triclinic strontium pyrovanadate by HSE => calculated E_g^dir 5.12 eV, ρ 3.96 g cm⁻³, energy above the lowest-energy combination of other phases -39 meV atom⁻¹; vs measured: band gap 2.97 eV (powder, UV-visible absorption edge)
MnMg3S4 in No. 215 by HSE => calculated E_g^dir 3.99 eV
SnTlLiO4 in No. 26 by HSE => calculated E_g^dir 2.41 eV, ρ 7.40 g cm⁻³, energy above the lowest-energy combination of other phases 23 meV atom⁻¹
Cr4SiS8 in No. 216 by HSE => calculated E_g^dir 1.82 eV
GdK3I6 in No. 14 by r²SCAN => calculated E_g^dir 2.76 eV, calculated band gap in the presence of spin-orbit coupling 2.25 eV
Al2SiTe in No. 122 by HSE => calculated E_g^dir 1.59 eV, calculated band gap in the presence of spin-orbit coupling 1.47 eV, ρ 3.30 g cm⁻³, energy above the lowest-energy combination of other phases 36 meV atom⁻¹
orthorhombic potassium calcium fluoride in No. 62 by HSE => calculated E_g^dir 9.00 eV; vs measured: band gap 10.86 eV
tin sesquioxide (Sn2O3) in No. 148 by HSE => calculated E_g^dir 3.49 eV, calculated band gap in the presence of spin-orbit coupling 3.26 eV